First-principles data

| Crystal | Space group | Case | Functional | Theoretical band gap [eV] | measured |
|---|---|---|---|---|---|
| MgCuO2 | No. 67 | - | DFT (PBEsol) | 0.0 | - |
| wurtzite AlN | P63mc | -2.25% biaxial strain in the (11-20) plane, other dimensions held | WC | 4.5 | unstrained AlN (P63mc): band gap 6.28 eV |
| Cd2Zn3Se5 | No. 160 | lattice fixed to that of Mg2Zn3Se5 | DD-r2SCANH+SOC | 2.1 | - |
| LiSnBr3 | P21/m | +3.38% shear strain between [100] and [010] | DFT (PBEsol) | 2.3 | - |
| AgHg2GaTe4 | No. 121 | - | HSEsol+SOC | 0.2 | - |
| Ga5P4Sb | No. 8 | - | evGW0@r2SCAN | 1.6 | - |
| LuInB2O6 | No. 148 | - | HSEsol | 5.5 | - |
| Mg2Al2S2Se3 | No. 164 | - | PBEsol+D3(BJ) | 1.5 | - |
| CdZn7S5Se3 | No. 156 | - | HSE06 hybrid DFT | 2.4 | - |
| TiPdAl | No. 194 | - | r2SCAN+SOC | 0.0 | - |
| AgCu5 | No. 123 | - | HISS | 0.0 | - |
| BeZnS2 | No. 8 | - | B1WC | 4.0 | - |
| CsYIn2BrCl5 | No. 1 | - | DFT (PBEsol) | 3.1 | - |
| α-Si3N4 | No. 159 | +1.5% (11-20) biaxial strain | HSEsol | 6.1 | unstrained Si3N4 (P31c): optical gap 5.6 eV (powder, diffuse reflectance edge) |
| IrB | No. 63 | lattice fixed to that of NiB | DFT (PBEsol) | 0.0 | - |
| RbNa2BN2 | No. 139 | - | DD-r2SCANH | 4.6 | - |
| BeB2C2 | No. 58 | - | HSE06 hybrid DFT | 2.2 | - |
| InAlAsSb | No. 160 | - | HISS | 0.7 | - |
| Al2PN | No. 123 | - | HSE06 hybrid DFT | 0.0 | - |
| ScPd4ZnGa2 | No. 123 | - | r2SCAN meta-GGA | 0.0 | - |
| GaS | No. 166 | +1.5% shear deformation between [11-20] and [0001] | HSE06+D3 | 2.6 | GaS (3-layer polytype, R-3m): band gap 2.55 eV (film, room-temperature photoluminescence) |
| MgScAuCu | No. 216 | lattice fixed to that of MgScIrCu | HSE12s | 0.0 | - |
| NaAl2S3I | No. 8 | lattice fixed to that of AgAl2S3I | HSE06 hybrid DFT | 3.2 | - |
| ScRu2RhB2 | No. 65 | - | DFT (PBEsol) | 0.0 | - |